Crystal	Symmetry	Theory	Result	lab value
RbTlNi₃S₄	Cmmm, no. 65	r2SCAN+rVV10	volume 20.9 Å³/atom	-
La₂Ir₉Pb₃B₄	P6/mmm, no. 191	r²SCAN	density 15.08 g/cm³; energy above competing phases 45 meV/atom; cohesive energy 6.29 eV/atom; states at Fermi level 0.40 per eV per atom	-
PbCu(OH)₄	P1, no. 1	r²SCAN	volume 10.9 Å³/atom	-
BaScS₂Cl	Pnma, no. 62	r2SCAN+rVV10	volume 24.2 Å³/atom	-
ReAlSi	I4mm, no. 107	r²SCAN	calculated least direct gap 1.08 eV	-
RbLiMoO₄	Cc, no. 9	r²SCAN	volume 18.4 Å³/atom	-
LuSF	P4/nmm	r2SCAN+rVV10	volume 15.1 Å³/atom	LuSF (R-3m): volume 18.72 Å³/atom (diffraction)
ThOs₃Si₂	P6/mmm, no. 191	r²SCAN	volume 16.6 Å³/atom	-